Simulation summary

Formula, Symmetry, Case, Method, Remark, Result, observed
wurtzite CdTe, P63mc, "+1.5% uniaxial strain along [1-100], other dimensions held", DFT (PBE), without LO-TO splitting, top optical phonon 136 cm⁻¹, unstrained CdTe (F-43m): highest zone-centre phonon 141 cm⁻¹ (Raman scattering)
Cs2CuCrO4, #36, -, PBE+U, -, lattice constant a 6.098 Å; lattice constant b 12.72 Å; lattice constant c 8.295 Å, -
Al8Te2Se5S, #6, on the lattice of Ga8Te2Se5S, HSE06 hybrid DFT, -, calculated smallest direct gap 1.423 eV, -
GeSSe, P3m1, -, PET-MAD-S 1.6+D3(BJ) (machine-learned potential), -, lowest optical phonon at the zone centre (negative if imaginary) 137.2 cm⁻¹, -
Rh2Bi, Fm-3m, -, r2SCAN meta-GGA, -, volume 19.5 Å³ per atom, -
Cs2ScTlCl6, #225, -, MACE-MPA-0 (machine-learned potential), -, volume 35.4 Å³ per atom, -
Ba2VSbO6, #123, -, DFT (PBE), -, net moment 0.14 μB per atom, -
Cd6S3Se2Te, #156, -, Stillinger-Weber (force field), -, shear modulus (Hill average) 32.16 GPa; Young's modulus (Hill average) 80.69 GPa; elastic constant C11 99.11 GPa; elastic constant C12 33.38 GPa; elastic constant C13 30.76 GPa; elastic constant C33 105.5 GPa, -
PbZnS2, P-6m2, on the lattice of SnZnS2, HSE06 hybrid DFT, -, calculated band gap 1.64 eV, -
NaNiO2, #14, +3% biaxial strain in the (001) plane, DFT (PBEsol), -, longest distance from Na to its first shell of neighbours 2.483 Å; strain normal to the (001) plane -2.261 %, -
ZrTiSeS3O2, -, "2D slab, +2% biaxial strain in its plane", DFT (PBEsol), doubtful, ionization potential 5.44 eV, -
Zn2InGa3O8, #166, -, DFT-LDA, doubtful, hole mass (harmonic mean over directions) 1.820 m_e, -
Sc3YIn2B3N9, P31m, -, DFT-LDA, -, calculated smallest direct gap 2.086 eV, -
4H-Ge, P63/mmc, -, CHGNet 0.3.0 (machine-learned potential), -, lowest optical phonon at the zone centre (negative if imaginary) 21.22 cm⁻¹, -
Ni2GaAl, #123, -1% biaxial strain in the (110) plane, DFT-LDA, -, volume 11.4 Å³ per atom, -
PdPtPI, P3m1, on the lattice of PdPtAsI, r2SCAN meta-GGA, -, density of states within about 0.2 eV of the Fermi level 0.711 states/eV per atom, -
Ge3Si7, #160, "+2% biaxial strain in the (0001) plane, other dimensions held", DFT (PBEsol), -, mean distance to the nearest neighbour 2.389 Å; shortest distance from Ge to its first shell of neighbours 2.414 Å; longest distance from Ge to its first shell of neighbours 2.467 Å, -
TaRu2Co, #123, -, DFT (PBE), -, elastic Debye temperature 424.1 K, -
Na2AgSn, #194, "+2.25% uniaxial strain along [0001], other dimensions held", DFT (PBE), -, "density of states within about 0.2 eV of the Fermi level 0.547 states/eV per atom; energy relative to the unstrained cell 0.859 meV/atom; uniaxial stress, positive in tension 0.579 GPa", -
InGaAl2O6, R3, -, DFT (PBE), -, elastic constant C13 100.9 GPa; elastic constant C33 316.6 GPa; elastic constant C44 75.23 GPa; Poisson's ratio (Hill average) 0.293; longitudinal speed of sound in a polycrystal 7.565 km/s; transverse speed of sound in a polycrystal 4.096 km/s, -
AgSbSe2, #156, -, SevenNet-l3i5 (machine-learned potential), -, energy of formation -0.11 eV per atom, "AgSbSe2 (Fm-3m): formation enthalpy -91 kJ/mol (298 K, EMF)"
CaCoO2, #123, "+1.6% uniaxial strain along [100], other dimensions held", BLYP+U, -, density of states at the Fermi level 0.294 states/eV per atom; mean Fermi velocity 3.932 10⁵ m/s; spin polarisation near the Fermi level -65.20 %; largest spin moment on one atom 2.475 μB, -
B1 YAs, -, -, DFT (PBE), -, bulk modulus 77 GPa, -
InGa3Al2P6, #8, +1.6% biaxial strain in the (100) plane, PET-OMAD-S (machine-learned potential), -, "energy relative to the unstrained cell 5.606 meV/atom; mean in-plane stress, positive in tension 2.566 GPa", -
Al2PAs, #160, +0.5% biaxial strain in the (0001) plane, GW (G₀W₀@PBE), -, calculated smallest direct gap 2.963 eV, -
BiSeCl, #62, +1.12% shear strain between [010] and [001], HSE06@PBE, -, calculated smallest direct gap 2.418 eV, -
Lu2ScInN4, #119, "-2.25% biaxial strain in the (110) plane, other dimensions held", DFT (PBEsol), -, mean distance to the nearest neighbour 2.240 Å; shortest distance from Sc to its first shell of neighbours 2.209 Å; longest distance from Sc to its first shell of neighbours 2.298 Å, -
PbSrTa2O6, #123, -0.75% biaxial strain in the (110) plane, r2SCAN meta-GGA, -, strain normal to the (110) plane 0.870 %, -
Ag3In3Bi2, #6, +2% biaxial strain in the (001) plane, r2SCAN meta-GGA, -, lattice constant a 5.783 Å; lattice constant b 4.644 Å; lattice constant c 7.445 Å; density 9.137 g/cm³; mean distance to the nearest neighbour 2.910 Å; shortest distance from Ag to its first shell of neighbours 2.845 Å, -
ScCuZn, #63, -, PET-OMat-S (machine-learned potential), without LO-TO splitting, top optical phonon 224 cm⁻¹, -
TaV2MoCN3, P3m1, -1.2% biaxial strain in the (0001) plane, DFT (PBE), -, volume 9.6 Å³ per atom, -
zincblende SiGe, -, -, SevenNet-l3i5 (machine-learned potential), -, volume 21.9 Å³ per atom, -